Computed values

HSE06+D3(BJ) gives Hf2Zr2S5Te3 (Pm) (remark: doubtful: it includes the strain energy of another functional's geometry) an energy of formation of -1.52 eV per atom.
PBEsol predicts that the Zn_Si defect (9-fold site) in pentatantalum trisilicide (Ta5Si3) (Fmmm) (site fraction 1/12) (remark: doubtful) has a substitution energy of 1.27 eV.
r2SCAN+rVV10 gives a (110)-oriented surface of TiNi4 (I4/m) (4.0-Å-thick slab) (remark: doubtful: the average over energy may be far from the value at the Fermi level itself, and can even change the other way) a density of states within about 0.2 eV of the Fermi level of 1.341 states/eV per atom.
CAM-B3LYP predicts that the neutral v_Mn defect in MnCl2Br2 (P-1) (supercell of 30 atoms) has a computed widest gap near the Fermi level of 3.861 eV, a computed gap between filled and empty levels of 3.861 eV, a net spin moment of the cell of 15 μB and a largest spin moment on one atom of 3.466 μB.
PET-OMat-S (machine-learned potential) predicts that Hf3Ni2SiGe3 (Cm) has a shear modulus (Hill average) of 57.33 GPa, a Young's modulus (Hill average) of 151.9 GPa, a highest zone-centre vibration of the computed cell of 415.6 cm⁻¹, an energy of mixing from Hf3Ni2Si4 and Hf3Ni2Ge4 in the C2/m structure of 11.26 meV/atom, a Poisson's ratio (Hill average) of 0.325 and a longitudinal speed of sound in a polycrystal of 4.611 km/s.
vdW-DF2 predicts that AsP (P2_1/m) has a density of states within about 0.2 eV of the Fermi level of 0.107 states/eV per atom.
r2SCAN gives the Mg_Si defect in pyrite-type SiN2 (site fraction 1/16) a substitution energy of 4.64 eV.
mBEEF gives a neutral Bi-on-In antisite in Pt9In2Bi (P4/mmm) (24-atom cell) a density of states within about 0.4 eV of the Fermi level of 0.481 states/eV per atom.
HSE06 predicts that Sr2SnSb2 (Cmc2_1) has an energy of formation of -0.82 eV per atom.
LDA predicts that a (11-20)-oriented surface of ScBN2 (P3m1) (6.1-Å-thick slab) (remark: doubtful: it includes the strain energy of another functional's geometry) has a surface energy of -0.67 J/m².
HSE06 gives a (100)-oriented surface of MgZrRh (P4/nmm) (6.5-Å-thick slab) a density of states within about 0.2 eV of the Fermi level of 0.477 states/eV per atom.
TASK predicts that ordered NaCl0.8Br0.2 (C2/m) has a mean electron mass of 0.44 electron masses.
rVV10 gives an ultrathin sheet of 4Ha-tantalum diselenide (1-layer) a work function of 5.50 eV. Experiment gives TaSe2 (P63/mmc) a work function of 5.5 eV (film, 4 layers, in-situ ultraviolet photoemission).
r2SCAN gives VMoNi8 (P4/m) an energy of formation of -0.09 eV per atom.
HSE06 gives an ultrathin sheet of Hf3S3Se2Te a computed widest gap near the Fermi level of 0.756 eV and a computed gap between filled and empty levels of 0.756 eV.
PBEsol predicts that FeCoB2 (Amm2) has a density of 7.422 g/cm³, a mean distance to the nearest neighbour of 1.957 Å, a mean distance from Fe to its 7 nearest neighbours of 2.099 Å and a mean distance from Co to its 7 nearest neighbours of 2.096 Å.